Calculated properties

Ce₂Sb (space group I4/mmm) / PBE / volume per atom: 29 Å³ per atom [lab value: volume 30.65 Å³/atom (293 K, diffraction)]
Zn2HfSnO6 (space group R3), +0.8% biaxial strain in the (11-20) plane / PBEsol / volume per atom: 11 Å³ per atom
ordered Cd₀.₂Hg₀.₈Te (space group I4̄m2) / Stillinger-Weber (force field) / volume per atom: 34 Å³ per atom
SiSn (space group Fm-3m) / GFN1-xTB (tight binding) / volume per atom: 20 Å³ per atom
B2 TiAu (space group Pm-3m) / PBEsol / volume per atom: 17 Å³ per atom [lab value: volume 17.23 Å³/atom (diffraction)]
MoPt5 (space group Cm) / LDA / volume per atom: 15 Å³ per atom
ordered W₀.₇₅Mo₀.₂₅S₃ (space group P4mm) / PBEsol / volume per atom: 29 Å³ per atom
BiCl₉SbTl₃ (space group P3m1) / PBE / volume per atom: 35 Å³ per atom